DFT results

Within r2SCAN+rVV10, a (01-18)-oriented surface of In3Se2 (indium selenide) (R-3m, #166) is found to have a surface energy of 0.4 J/m².
Within DFT-r2SCAN, CaMg2Ni9 (R-3m) is found to have a net magnetic moment of 0.3 μB per atom.
Within DFT-HSE06, CaMgAl2Si2N6 (Pc, #7) is found to have a calculated band gap of 5.2 eV.
Within r2SCAN+rVV10, HgSn9Se18 (mercury tin selenide) (C2/m, #12) is found to have a formation energy of -0.4 eV per atom.
intermetallic Pd5Pb3 (Pmmn, #59) was studied in DFT-r2SCAN, where its bulk modulus equals 114 GPa.
Within r2SCAN+rVV10, GaAlS3 (Cc) is found to have a shear modulus of 27 GPa and a Young's modulus of 67 GPa.
Within DFT-r2SCAN, Cs2AgVS4 (cesium silver vanadium sulfide) (Fddd, #70) is found to have a volume of 32 Å³ per atom. As measured, it has a volume of 30.87 Å³/atom (diffraction).
Cd3Zn2TeSe4 (Imm2) was studied in r2SCAN+rVV10, where its shear modulus equals 19 GPa and its Young's modulus equals 51 GPa.
Within r2SCAN+rVV10, GaAsO3 (P-1, #2) is found to have a barrier to sliding of 6.96 meV/Å² and a barrier to sliding, at the harder gap if there are two of 6.96 meV/Å².
Rb4P3 (rubidium phosphide) (Cmcm, #63) was studied in r2SCAN+rVV10, where its shear modulus equals 11 GPa and its Young's modulus equals 27 GPa.
Within rev-vdW-DF2, Ta2CTe2 (P-3c1, #165) is found to have a barrier to sliding of 0.13 meV/Å² and a barrier to sliding, at the harder gap if there are two of 0.13 meV/Å².
RuOsSi4 (ruthenium osmium silicide) (Cmce, #64) (gap: HSE06, wavelength: 589, thickness: 500) was studied in r2SCAN with independent particles and HSE06's gap, where absorption reaches 1 per μm (remark: by direct transitions alone, 0.74 eV above the indirect gap), where its photon energy at which absorption reaches 1 per μm equals 1.94 eV.
Within DFT-r2SCAN, Rb2CaSbO3F3 (R3m, #160) is found to have a net magnetic moment of 0.0 μB per atom.
Within DFT-HSE06, V2WS4 (vanadium tungsten sulfide) (P-1, #2) is found to have a calculated band gap of 0.0 eV.
Within r2SCAN+rVV10, SrCaSiO4 (103) (P2_1/c, #14) is found to have a surface energy of 1.1 J/m².
Within DFT-HSE06, LiCuZnTe2 (lithium copper zinc telluride) (P-4m2, #115) is found to have a calculated band gap of 1.7 eV.